Simulation summary

Cu2KRbTe4Zr (P2, no. 3) was studied in SG4, where its calculated band gap equals 1.05 eV.

P4SnTl2Zn (I-42m, no. 121) was studied in SOGGA11, where its formation energy equals 0.02 eV/atom.

BiCsF6K2 (R3, no. 146) was studied in PBEsol, where its shear modulus (Hill average) equals 8.80 GPa, its Young's modulus (Hill average) equals 23.60 GPa, its elastic constant C11 equals 45.15 GPa, its elastic constant C12 equals 27.13 GPa and its elastic constant C13 equals 17.67 GPa.

SrMgZnSi2 (I-4m2) was studied in OFR2, where its formation energy equals -0.34 eV/atom.

GaLiPtZr (F-43m, no. 216) was studied in PBEsol on HSE06 bands + SOC, where its electron mobility at 300 K (mean over directions) equals 22.41 cm²/(V s), its electron mobility at 300 K (in the strained plane, on average) equals 22.41 cm²/(V s), its electron mobility at 300 K (normal to the strained plane) equals 22.41 cm²/(V s), its hole mobility at 300 K (mean over directions) equals 27.21 cm²/(V s), its hole mobility at 300 K (in the strained plane, on average) equals 27.21 cm²/(V s) and its hole mobility at 300 K (normal to the strained plane) equals 27.21 cm²/(V s).

Mg2Zn2SeS3 (C2) was studied in PBEsol, where its formation energy equals -1.06 eV/atom.

CaCdMg2O4 (Cmmm, no. 65) ((001) plane strained biaxially by +3%, remaining dimensions unchanged) was studied in DD-RSH-CAM, where its calculated band gap equals 4.85 eV.

Within r²SCAN+D3(BJ), TaS2 (R-3m) (-2.4% biaxial strain in the (0001) plane) is found to have a lowest optical phonon at the zone centre (negative if imaginary) of 235.4 cm⁻¹.

LiRuF6 (P312) (+2.4% biaxial strain in the (0001) plane) was studied in PBEsol (remark: without LO-TO splitting), where its highest zone-center phonon frequency equals 637 cm-1.

Within r²SCAN+rVV10, ordered WS0.25Se1.75 (P3m1, no. 156) is found to have a density of states within about 0.4 eV of the Fermi level of 0.439 states/eV per atom.

Within LDA, CaZnSi (P4/nmm) is found to have a volume of 18.9 Å³/atom.

Within r2SCAN, TaCo4Al5 (P4/mmm) is found to have a density of 7.453 g/cm³, a mean distance to the nearest neighbour of 2.484 Å, a lattice constant a of 2.828 Å, a lattice constant c of 15.37 Å and a mean distance from the Co site to its 8 nearest neighbours of 2.448 Å.

Cs2Al2As2S (C2/m) (at 6 GPa) was studied in PBEsol (remark: without LO-TO splitting), where its highest zone-center phonon frequency equals 482 cm-1.

ordered ZnSiP0.5As1.5 (C2, no. 5) (+1% equibiaxial strain in (001)) was studied in LDA, where its energy relative to the unstrained cell equals 1.872 meV/atom and its mean in-plane stress, positive in tension equals 1.571 GPa.

Within PET-OMAD-S (machine-learned potential), GaIr2SnSr2 (P4mm, no. 99) is found to have a volume of 24.0 Å³/atom.

SrNiRuSiGe (C2221) was studied in LDA, where its density of states within about 0.4 eV of the Fermi level equals 0.460 states/eV per atom.

beta-SrBr2 (Fm-3m) was studied in PBEsol, where its calculated smallest direct gap equals 4.331 eV.

ordered Rb0.25K0.5Na0.25Br (P2/m, no. 10) was studied in LDA, where its mean electron effective mass equals 0.34 m_e.

Within rev-vdW-DF2, AgF6Rb2Rh (Fm-3m, no. 225) is found to have a volume of 16.5 Å³/atom.

Within PBEsol, Ba2CaZn3O3S3 (R3) is found to have a static dielectric constant of 12.1.

Within SCAN+rVV10, Hf3SeTe (Cmcm, no. 63) is found to have a volume of 23.3 Å³/atom.

Within HSE06+BSE, Li7O2Cl3 (I4/mmm) is found to have a binding energy of the lowest direct exciton of 0.798 eV, an energy of the lowest bright exciton of 6.081 eV and a refractive index at 589 nm with excitons of 1.852.

Within PET-OMat-S (machine-learned potential), AgB2Ir2Sc (Cmmm, no. 65) (remark: without LO-TO splitting) is found to have a highest zone-center phonon frequency of 643 cm-1.

A15 GeV3 (under uniaxial strain of -1.2% in the [110] direction) was studied in WC, where its density of states within about 0.2 eV of the Fermi level equals 1.547 states/eV per atom.

Ga2InP3 (I-4m2, no. 119) (pressurized to 2 GPa) was studied in PET-MAD-S 1.6 (machine-learned potential) (remark: without LO-TO splitting), where its highest zone-center phonon frequency equals 371 cm-1.

Within MACE-MPA-0+D3(BJ) (machine-learned potential), CsCu2BiCl6 (R-3) is found to have a volume of 32.6 Å³/atom.

Within PBEsol, Ga2AlN3 (I-4m2) (at 7.5 GPa) is found to have a calculated smallest direct gap of 2.660 eV. In the lab, Ga2AlN3 (alloy, P63mc) shows a band gap of 4.09 eV (film, photoluminescence peak).

Br4I2InTlZn (C2, no. 5) was studied in r²SCAN+D3(BJ)-ATM, where its lowest optical phonon at the zone centre (negative if imaginary) equals 31.49 cm⁻¹, its mean electronic relative permittivity equals 4.302 and its long-wavelength refractive index (mean over directions) equals 2.074.

AuPdSn (I4mm, no. 107) (in the AgAuSn lattice) was studied in optB88-vdW, where its density of states within about 0.2 eV of the Fermi level equals 0.429 states/eV per atom.

Within PBEsol, CuInLa2 (Fm-3m, no. 225) is found to have a calculated band gap of 0.00 eV.

ordered Mg0.25Cd0.75S0.5Se0.5 (R3m, no. 160) was studied in MACE-MPA-0 (machine-learned potential), where its bulk modulus equals 64 GPa.

Within HSE06+D3(BJ), β-gallium(II) sulfide (P63/mmc, no. 194) is found to have a calculated smallest direct gap of 2.767 eV. In the lab, it shows a smallest direct gap of 3.05 eV (hexagonal).